Calculated properties

crystal  symmetry  system  theory  result  experimental value
YIn4N5  I4/mmm  -  PET-OMat-S (machine-learned potential)  lowest zone-center optical phonon frequency (negative if imaginary) 80.96 cm^-1  -
HfSnS2Se2  C2  -  PET-OMat-S (machine-learned potential)  lowest zone-center optical phonon frequency (negative if imaginary) 43.27 cm^-1  -
BaCaTi2O6  Amm2  on the lattice of BaSrTi2O6  PBEsol  lowest zone-center optical phonon frequency (negative if imaginary) 44.51 cm^-1; ⟨ε_∞⟩ 5.989; static refractive index n(0) averaged over directions 2.447  -
B3 AlP  -  -4.5% strain along [110], no Poisson relaxation  LDA  lowest zone-center optical phonon frequency (negative if imaginary) 463.5 cm^-1  -
B4P2AsSb  Pmm2  +2% uniaxial strain along [001]  PBEsol  lowest zone-center optical phonon frequency (negative if imaginary) 131.9 cm^-1  -
γ-VH2  Fm-3m  -  r²SCAN  lowest zone-center optical phonon frequency (negative if imaginary) 1153 cm^-1  -
rock-salt ZrN  Fm-3m  -1.5% equibiaxial strain in (001)  PBEsol  lowest zone-center optical phonon frequency (negative if imaginary) 484.2 cm^-1  -
W2TeO9  P-3m1  -  PET-OMAD-S (machine-learned potential)  lowest zone-center optical phonon frequency (negative if imaginary) -30.93 cm^-1  -
AlBNP  P3m1  -2% biaxial strain in the (0001) plane  LDA  lowest zone-center optical phonon frequency (negative if imaginary) 186.4 cm^-1  -
Sc2InN3  Immm  -  PET-OMAD-S (machine-learned potential)  lowest zone-center optical phonon frequency (negative if imaginary) 143.2 cm^-1  -
MgZnSbI  P3m1  -  LDA  lowest zone-center optical phonon frequency (negative if imaginary) 19.01 cm^-1  -
ceria (CeO2)  Fm-3m  -  PBEsol  lowest zone-center optical phonon frequency (negative if imaginary) 276.5 cm^-1; ⟨ε_∞⟩ 7.768  electronic permittivity 5.31 (single crystal, transmissivity and reflectivity)
Ru2Pd5Ge2Si2  P3m1  -  MACE-MPA-0 (machine-learned potential)  lowest zone-center optical phonon frequency (negative if imaginary) 21.40 cm^-1  -
CaLaAlO4  I4mm  -  PBEsol  lowest zone-center optical phonon frequency (negative if imaginary) 133.8 cm^-1; ⟨ε_∞⟩ 4.319; static refractive index n(0) averaged over directions 2.078; extraordinary minus ordinary refractive index 0.027  -
B20 MnSi  P213  -  MACE-MPA-0 (machine-learned potential)  lowest zone-center optical phonon frequency (negative if imaginary) 172.9 cm^-1  -
Nb3Cu  Pm-3m  -  PET-OMat-S (machine-learned potential)  lowest zone-center optical phonon frequency (negative if imaginary) 151.2 cm^-1  -